First-principles data

formula & space group & case & experimental value & method & remark & ΔH$_{f}$ [eV per atom] \\
\hline
beryllium silicon nitride & P$\bar{6}$m2 & - & - & WC & doubtful: it includes the strain energy of another functional's geometry & -0.19 \\
L11 CoPt & R-3m & spins ferromagnetic & CoPt (P4/mmm): formation enthalpy = -25 kJ/mol (thermochemical compilation) & PBEsol & - & -0.02 \\
B82 InNi$_{2}$ & - & - & - & SevenNet-l3i5 (machine-learned potential) & - & -0.05 \\
Co$_{2}$IrSi$_{6}$ & P$\bar{3}$m1 & - & - & r2SCAN & - & -0.44 \\
TiAlCaLaO$_{6}$ & F$\bar{4}$3m & - & - & SevenNet-0 (machine-learned potential) & - & -3.23 \\
NbGd$_{3}$Sb$_{5}$ & P6$_{3}$/mcm & - & - & PBE+U & - & -0.76 \\
TiHfSi$_{2}$ & Pmm2 & - & - & AM05 & doubtful: it includes the strain energy of another functional's geometry & -0.60 \\
Ti3Mo3Al2C4 & P-3m1 & - & - & LAK & doubtful: it includes the strain energy of another functional's geometry & -0.54 \\
Ir$_{5}$La & P6/mmm & - & - & r2SCAN+SOC & - & -0.33 \\
BiLi$_{6}$CsO$_{6}$ & R$\bar{3}$m & - & - & revPBE+D3(BJ) & doubtful: it includes the strain energy of another functional's geometry & -1.73 \\
HfSSe & - & 2D sheet & - & PBE & doubtful: it includes the strain energy of another functional's geometry & -1.26 \\
CuAuLi & Imma & - & - & PBE & - & -0.27 \\
SnCdI$_{4}$ & - & 2D sheet & - & PBE & - & -0.69 \\
PbGe5Si10 & P1 & - & - & PBE & doubtful: it includes the strain energy of another functional's geometry & 0.10 \\
MnNiSb & I$\bar{4}$m2 & - & - & AM05 & not the ground state; doubtful: it includes the strain energy of another functional's geometry & 0.04 \\
ZrO2 & Pca21 & - & ZrO2 (monoclinic, P21/c): formation enthalpy = -1100.6 kJ/mol (298 K) & PBEsol & - & -3.51 \\
V$_{2}$Na$_{2}$O$_{3}$S$_{3}$ & R3m & - & - & r2SCAN & - & -1.53 \\
Pt$_{2}$SnS$_{3}$Se$_{3}$ & P3m1 & - & - & LDA & doubtful: it includes the strain energy of another functional's geometry & -0.48 \\
trirutile zinc tantalate & - & - & - & WC & doubtful: it includes the strain energy of another functional's geometry & -2.57 \\
CSi13 & R3 & - & - & PBEsol & - & 0.05 \\
bismuth oxysulfide & R$\bar{3}$m & - & - & PBE+D3 & - & -0.79 \\
ZnSiSb$_{2}$ & P4/mmm & - & - & vdW-DF & - & 0.48 \\
AgGaO2 & P3m1 & - & - & PBE & - & -0.90 \\
KB2C6 & Amm2 & - & - & PW91 & doubtful: it includes the strain energy of another functional's geometry & -0.10 \\
Ga2PSb & P4/mmm & - & - & WC & - & 0.08 \\
TiLi$_{2}$TeO$_{6}$ & R3 & - & - & revTPSS & - & -2.03 \\
GaIn$_{2}$N$_{3}$ & Cmc2$_{1}$ & - & - & LDA & doubtful: it includes the strain energy of another functional's geometry & -0.52 \\
CoCu & P-6m2 & - & - & PET-OMat-S (machine-learned potential) & - & 0.15 \\
GeSiP$_{2}$ & P3m1 & - & - & LDA & - & -0.04 \\
IrTaSi & Pnma & - & - & LDA & doubtful: it includes the strain energy of another functional's geometry & -0.84 \\
WSiC2 & P3m1 & - & - & LAK & - & 0.19 \\
V$_{2}$Hf$_{3}$N$_{5}$ & Immm & - & - & PBEsol & - & -1.61 \\